Calculated properties

According to PBE+U, CdZn$_{3}$S$_{2}$O$_{2}$ (No. 38) has a m$_{e}$* of 0.19 m₀.

In experiments on TiO2 (P21/c), the volume is 8.68 Å³/atom (diffraction). According to MACE-MPA-0 (machine-learned potential), baddeleyite TiO$_{2}$ has a V/N of 10.0 A^3/atom.

According to DFT (LDA), a (111)-oriented Na$_{2}$O surface (No. 225) (film thickness 16.0 Å) has an E$_{vac}$ − E$_{CBM}$ of 1.70 eV.

According to DFT-r2SCAN, a neutral Al vacancy (site 4 of 4) in Co3Al8 (C2/m) (33-atom cell) has a density of states within about 0.4 eV of the Fermi energy of 0.343 states/eV per atom.

According to DFT-PBEsol, a slab cut parallel to the (110) plane of NiPd (~8 Å thick ({100} of the parent cubic lattice), outermost Ni replaced by Au) has a density of states within about 0.2 eV of the Fermi energy of 1.376 states/eV per atom, a spin polarization near the Fermi level of -58.23 % and a largest atomic spin magnetic moment of 0.820 μB.

According to DFT-PBE, the neutral point defect V$_{Na}$ (next to 4 Al, 1 Ge, 4 Na and 4 Si) in Na$_{2}$Al$_{2}$SiGe (No. 99) (24 atoms per supercell) has an average outward movement of the atoms coordinating the defect site of -0.052 angstrom and a maximum host-atom displacement of 0.124 angstrom.

According to MACE-MPA-0 (machine-learned potential), Na5Li3O4 (P-43m) (remark: doubtful: the cell and its end members may not have kept one structure) has a mixing enthalpy with respect to Fm$\bar{3}$m Li$_{2}$O and Fm$\bar{3}$m Na$_{2}$O of 110.1 meV/atom.

As measured, Zr3Al (Pm-3m) has a volume of 21.18 Å³/atom (diffraction). According to EAM (force field), Zr3Al (Pm-3m) has a V/N of 22.4 A^3/atom.